Simulation summary

With LDA, we obtain for BAs (boron monoarsenide) (P6̄m2) (remark: without LO-TO splitting) a top zone-centre optical mode of 853 cm^-1. Experimentally, BAs (zinc blende, F-43m) has a highest zone-centre phonon of 697.7 cm⁻¹ (single crystal, Raman spectroscopy).
With PBE, we obtain for MgCd2ZnTe4 (Cm) (remark: without LO-TO splitting) a top zone-centre optical mode of 253 cm^-1.
Calculations on Sr₂NbSnO₆ (P4/mmm) with MACE-MPA-0 (machine-learned potential) (remark: without LO-TO splitting) yield a top zone-centre optical mode of 596 cm^-1.
Calculations on Ge₂Pb₃C₃Sn₂ (P3m1) with MACE-MPA-0 (machine-learned potential) (remark: without LO-TO splitting) yield a top zone-centre optical mode of 475 cm^-1.
Calculations on IrSi (iridium monosilicide) (F4̄3m) (at 12 gigapascals) with MACE-MPA-0 (machine-learned potential) (remark: without LO-TO splitting) yield a top zone-centre optical mode of 429 cm^-1.
With revPBE, we obtain for a two-dimensional (2D) nanosheet of Al₂SeS (biaxial in-plane strain ε = +2%) (remark: without LO-TO splitting) a top zone-centre optical mode of 450 cm^-1.
With PBEsol, we obtain for B2 NiAl (Pm-3m) (+1.5% biaxial strain in the (001) plane) (remark: without LO-TO splitting) a top zone-centre optical mode of 297 cm^-1.
Calculations on NiAs₂ (nickel diarsenide) (C2/c) (+3% [001] uniaxial strain, lateral dimensions fixed) with PET-OMAD-S (machine-learned potential) (remark: without LO-TO splitting) yield a top zone-centre optical mode of 292 cm^-1.
Calculations on zinc blende gallium(III) phosphide (F4̄3m) (using the AlP cell parameters) with LDA (remark: without LO-TO splitting) yield a top zone-centre optical mode of 355 cm^-1. As measured, unstrained GaP (zinc blende, F-43m) has a highest zone-centre phonon of 367 cm⁻¹ (Raman spectroscopy).
Calculations on GeSi₃ (P3m1) with LDA (remark: without LO-TO splitting) yield a top zone-centre optical mode of 493 cm^-1. In experiments on Si0.75Ge0.25 (diamond-type random alloy, Fd-3m), the highest zone-centre phonon is 502 cm⁻¹ (film, 300 K, Raman scattering).
With MACE-MPA-0+D3(BJ) (machine-learned potential), we obtain for Hf3Zr3Ge2O16 (C2) (remark: without LO-TO splitting) a top zone-centre optical mode of 752 cm^-1.
Calculations on Fe₃In₂ (R3̄m) with PET-OMat-S (machine-learned potential) (remark: without LO-TO splitting) yield a top zone-centre optical mode of 249 cm^-1.
With PBEsol, we obtain for trigonal tellurium (P3₂21) (remark: without LO-TO splitting) a top zone-centre optical mode of 126 cm^-1. As measured, it has a highest zone-centre phonon of 141.1 cm⁻¹ (hexagonal (trigonal) tellurium, Raman).
With PBEsol, we obtain for D022 TiAl3 (I4/mmm) (remark: without LO-TO splitting) a top zone-centre optical mode of 349 cm^-1.
Calculations on B₆P (boron subphosphide) (R3̄m) (at 6 gigapascals) with PBE (remark: without LO-TO splitting) yield a top zone-centre optical mode of 1077 cm^-1.
With PBE, we obtain for PbSi₂C₃ (Imm2) (+1.6% uniaxial strain parallel to [010]) (remark: without LO-TO splitting) a top zone-centre optical mode of 795 cm^-1.